[r2SCAN+D4] In8SeS5 [P2/m, #10]: harmonic mean of the directional hole effective masses = 0.306 m₀
[DFT-PBEsol] aluminum vanadium carbide (AlVC2) [P63mc, #186]: harmonic mean of the directional hole effective masses = 1.290 m₀, Hill shear modulus = 61.39 GPa, Hill-averaged Young's modulus = 163.9 GPa, c11 = 294.0 GPa, c12 = 175.3 GPa
[PBE+D3(BJ)] Al3GaSb3Bi [Pmm2]: harmonic mean of the directional hole effective masses = 0.100 m₀
[DFT-PBE] tungsten molybdenum oxide (WMoO6) [Pmc21, #26]: harmonic mean of the directional hole effective masses = 1.724 m₀
[DFT-PBEsol] indium aluminum gallium arsenide (In2Al2GaAs5) [C2, #5]: harmonic mean of the directional hole effective masses = 0.114 m₀, ΔE_mix vs. C2 In2Ga3As5 and C2 In2Al3As5 = 1.081 meV/atom
[PBE+D3] In3Al2GaZn3O12 [Cm] (remark: doubtful): harmonic mean of the directional hole effective masses = 1.899 m₀
[DFT-PBEsol] scandium indium aluminum nitride (Sc3In2AlN6) [C2/m, #12] (remark: doubtful): harmonic mean of the directional hole effective masses = 0.696 m₀
[DFT-PBE] HfSn3Ge2Si2O16 [P1] (remark: doubtful): harmonic mean of the directional hole effective masses = 5.657 m₀
[DFT-PBEsol] cesium potassium fluoride (CsKF2) [P4/mmm, #123] (remark: doubtful): harmonic mean of the directional hole effective masses = 1.487 m₀
[DFT-PBE] Au2Rb2IBr5 [P1, #1]: harmonic mean of the directional hole effective masses = 0.230 m₀
[DFT (LDA)] Li3Ga2AlO6 [C2/m] (remark: doubtful): harmonic mean of the directional hole effective masses = 1.148 m₀
[DFT-PBEsol] SnPb4S4Se [I4mm, #107]: harmonic mean of the directional hole effective masses = 0.271 m₀
[DFT-PBEsol] Ga2InSc2Y2N7 [Imm2, #44]: harmonic mean of the directional hole effective masses = 0.450 m₀, highest Γ-point phonon frequency of the simulation cell = 642.8 1/cm
[DFT-PBEsol] HgInGaTe4 [I-4]: harmonic mean of the directional hole effective masses = 0.127 m₀, Hill shear modulus = 15.80 GPa, Hill-averaged Young's modulus = 40.42 GPa, highest Γ-point phonon frequency of the simulation cell = 210.9 1/cm, ΔE_mix vs. I-42m HgIn2Te4 and I-42m HgGa2Te4 = -2.543 meV/atom, Poisson's ratio (Voigt–Reuss–Hill average) = 0.279
[mBJ] CdCaC2O6 [P21/c, #14] (remark: doubtful): harmonic mean of the directional hole effective masses = 3.711 m₀
[PBE+D3(BJ)] epsilon-indium monoselenide: harmonic mean of the directional hole effective masses = 0.107 m₀ [experimental value: InSe (gamma-rhombohedral, R3m): hole mass 0.17 m_e (along c, quoted measured value from earlier work)]